DFT results

| Formula | Space group | Case | Method | Remark | Result | experiment |
|---|---|---|---|---|---|---|
| Fe5Co2Pd2Ni | Amm2 | - | PBEsol | - | density of electronic states g(E) within roughly 0.2 eV on either side of the Fermi level 0.844 states/eV per atom; spin polarization ratio near the Fermi energy -63.26 %; max. atomic spin moment ms 2.780 μB | - |
| In2Mg4SbAs | P4/mmm | in the Li4In2SbAs lattice | LAK | doubtful | density of electronic states g(E) within roughly 0.2 eV on either side of the Fermi level 0.391 states/eV per atom | - |
| Y4AgHg2In | R-3m | +3.38% shear strain between [0001] and [11-20] | PBEsol | - | density of electronic states g(E) within roughly 0.2 eV on either side of the Fermi level 1.041 states/eV per atom; E_strain 2.194 meV/atom; shear stress τ 0.833 GPa | - |
| Al5Ag2Co | P-3m1 | ε_[0001] = +0.8%, uniaxial | PBE | - | density of electronic states g(E) within roughly 0.2 eV on either side of the Fermi level 0.438 states/eV per atom; spin polarization ratio near the Fermi energy -3.50 %; max. atomic spin moment ms 0.666 μB; E_strain 0.423 meV/atom; uniaxial stress (+ tensile, − compressive) 1.035 GPa | - |
| Pb2Cd2CuAu | F222 | - | MS2 | doubtful | density of electronic states g(E) within roughly 0.2 eV on either side of the Fermi level 0.350 states/eV per atom | - |
| full-Heusler Pd2MnSb | - | - | rSCAN | - | density of electronic states g(E) within roughly 0.2 eV on either side of the Fermi level 0.339 states/eV per atom; ⟨vF⟩ 6.668 10⁵ m/s; spin polarization ratio near the Fermi energy -9.83 %; max. atomic spin moment ms 4.207 μB | ordered moment = 4.4 μB (for Mn, magnetic and neutron diffraction study) |
| Ni6BSi2 | P-62m | - | PBE | - | density of electronic states g(E) within roughly 0.2 eV on either side of the Fermi level 0.458 states/eV per atom | - |
| PtSrSb | P-6m2 | +1.5% biaxial (0001) strain at constant perpendicular cell length | PBE | - | density of electronic states g(E) within roughly 0.2 eV on either side of the Fermi level 0.515 states/eV per atom; ⟨vF⟩ 5.845 10⁵ m/s; E_strain 7.657 meV/atom; ⟨σ∥⟩ (tension positive) 2.879 GPa | - |
| RuMnP2 | P2_1/m | - | r²SCAN | - | density of electronic states g(E) within roughly 0.2 eV on either side of the Fermi level 0.455 states/eV per atom | - |
| ZrTe2 | P-3m1 | +3% biaxial strain in the (0001) plane, other dimensions held | PW91 | - | density of electronic states g(E) within roughly 0.2 eV on either side of the Fermi level 0.296 states/eV per atom; ⟨vF⟩ 4.433 10⁵ m/s | - |
| MoHfN2 | P-6m2 | biaxially strained by -1.2% in the (11-20) plane | PBE | - | density of electronic states g(E) within roughly 0.2 eV on either side of the Fermi level 0.380 states/eV per atom; E_strain 6.509 meV/atom; ⟨σ∥⟩ (tension positive) -7.747 GPa | - |
| Al6CoRu3 | P3m1 | - | r²SCAN | - | density of electronic states g(E) within roughly 0.2 eV on either side of the Fermi level 0.483 states/eV per atom | - |